revTPSS run on diphosphorus pentaselenide (#14) finished: volume per atom = 28.2 Å³ per atom [measured: volume 26.97 Å³/atom (295 K, diffraction)]
DFT-PBEsol run on Tl2CeP2S7 (P21/c) finished: net magnetic moment μ = 0.08 μB per atom
DFT-r2SCAN run on titanium(III) oxybromide (#59) finished: lattice parameter a = 3.504 Å, lattice parameter b = 3.772 Å, c lattice constant = 8.800 Å [measured: a = 3.487, b = 3.787, c = 8.529 Å (diffraction, on the paper's own axes)]
DFT (LDA) run on triuranium silicide (#140) finished: volume per atom = 18.1 Å³ per atom [measured: volume 19.77 Å³/atom (diffraction)]